First-principles data

| Formula | Space group | Case | Theory | Result | observed |
|---|---|---|---|---|---|
| monoclinic AuSCl | P21/m, No. 11 | - | HSE06+D3 | computed least direct gap 1.02 eV; density 7.11 g/cm³; energy above competing phases 97 meV/atom | - |
| SrCrO3 | P3121 | pH: 7 | a Pourbaix diagram (r²SCAN+U, with tabulated energies of ions and oxides) | driving force to decompose in water at pH 7 and 1.23 V 0.35 eV per atom; share of its atoms other than O and H that dissolve or leave as gas at pH 7 and 1.23 V 100 %; volume of the solids with oxygen that it turns into at pH 7 and 1.23 V, over its own 0.0 | - |
| hexagonal ZnCu2Na2Te3 | P63mc, No. 186 | - | DFT (r2SCAN) | formation energy -0.57 eV/atom | - |
| rhombohedral MnBiO3 | R-3, No. 148 | - | hybrid DFT (HSE06) | computed band gap 1.62 eV | MnBiO3 (monoclinic distorted perovskite, C2/c): band gap 0.9 eV (powder, soft X-ray emission and absorption) |
| Ga(IO3)3 | P63 | - | r²SCAN+rVV10 | volume 13.8 Å³/atom | volume 14.56 Å³/atom (290 K, diffraction) |
| triclinic NH4P | P-1, No. 2 | - | PBE+D3 | formation energy -0.12 eV/atom | - |
| L10 IrV | - | (110) slab | DFT (r2SCAN) | work function 4.62 eV | - |
| D022 Al3V | - | (110) slab | DFT (r2SCAN) | work function 4.08 eV | - |
| TiVNi | Cmcm | - | DFT (r2SCAN) | density 6.43 g/cm³; energy above competing phases 48 meV/atom; cohesive energy 4.89 eV/atom; states at Fermi level 1.13 per eV per atom | - |
| AuInP2S6 | P-31c | - | r²SCAN+rVV10 | net magnetic moment 0.00 μB/atom | - |
| monoclinic Co2Sr2O5 | Pm, No. 6 | - | r²SCAN+U | spin polarisation of a current along its best direction 0.0 %; largest altermagnetic splitting 0.00 eV; mean altermagnetic splitting 0.000 eV; lead of the best altermagnetic order over the best other -9.3 meV per magnetic atom | - |
| Ba2Pt2Sn | Fdd2 | - | DFT (r2SCAN) | density 9.28 g/cm³; energy above competing phases 44 meV/atom; cohesive energy 4.63 eV/atom; states at Fermi level 0.15 per eV per atom | - |
| orthorhombic IOF3 | P212121, No. 19 | - | r²SCAN+rVV10 | net magnetic moment 0.00 μB/atom | - |
| Ca2FeTaO6 | P21/c | - | r²SCAN+U | largest atomic moment 4.03 μB; magnetisation 0.00 T; lead of parallel spins over the best other order -19 meV per magnetic atom | - |
| Hg4Bi5 | R-3m | - | DFT (r2SCAN) | net magnetic moment 0.00 μB/atom | - |
| Heusler MnNi2Ge | - | - | r²SCAN+rVV10 | density 8.57 g/cm³; energy above competing phases 11 meV/atom; cohesive energy 4.64 eV/atom; states at Fermi level 0.51 per eV per atom | - |
| rhombohedral CoAgF3 | R-3, No. 148 | - | r²SCAN+U | formation energy -1.85 eV/atom | - |
| CaFe2O4 | P-1 | - | r²SCAN+U | largest atomic moment 3.99 μB; magnetisation 0.00 T; lead of parallel spins over the best other order -3.9 meV per magnetic atom | CaFe2O4 (Pnma): ordered moment 4 μB (for Fe, 4.2 K) |
| In2O2(CN2) | P2/m | - | DFT (r2SCAN) | volume 14.5 Å³/atom | - |
| orthorhombic Zr2ScLiO6 | Pmc21, No. 26 | - | DFT (r2SCAN) | net magnetic moment 0.00 μB/atom | - |
| WFeSi | Pnma | - | DFT (r2SCAN) | shear modulus 132 GPa; Young's modulus 334 GPa | - |
| monoclinic PbCsBr3 | C2/c, No. 15 | - | HSEsol | formation energy -1.38 eV/atom | - |
| monoclinic Cu2NaRbO4 | P21/m, No. 11 | - | r²SCAN+rVV10 | Debye mean of the sound speeds 2.09 km/s; highest sound speed in any direction 7.68 km/s; lowest sound speed in any direction 1.31 km/s; acoustic impedance of a polycrystal 17.1 MRayl; least lattice thermal conductivity at 300 K by Cahill's model 0.72 W/(m K) | - |
| Rb6V11O28 | Cm | - | r²SCAN+U | computed least direct gap 0.61 eV | - |
| tetragonal Ir2BaGeSi | P4/nmm, No. 129 | - | DFT (r2SCAN) | volume 20.9 Å³/atom | - |
| orthorhombic Mn4Sr4O11 | Amm2, No. 38 | - | r²SCAN+U | density 5.18 g/cm³; energy above competing phases 21 meV/atom | - |
| monoclinic Ho2NBr3 | C2/m, No. 12 | U: 5, valence: 3 | r²SCAN+U, with Ho³⁺ and U = 5 eV | band gap with the 4f electrons by r2SCAN+U 1.94 eV | - |
| orthorhombic HfBaF6 | P21212, No. 18 | - | r²SCAN+rVV10 | net magnetic moment 0.00 μB/atom | - |
| NaInS2 | R-3m | - | DFT (r2SCAN) | volume 21.0 Å³/atom | volume 20.76 Å³/atom (diffraction) |
| monoclinic HgCs2Cl4 | P21/m, No. 11 | - | hybrid DFT (HSE06) | computed least direct gap 4.12 eV | - |
| rhombohedral AuNiF6 | R-3, No. 148 | - | PBE+U | net magnetic moment 0.12 μB/atom | - |
| rhombohedral BaSiF6 | R-3m, No. 166 | - | r²SCAN+rVV10 | formation energy -3.89 eV/atom | formation enthalpy -2894 kJ/mol (298 K) |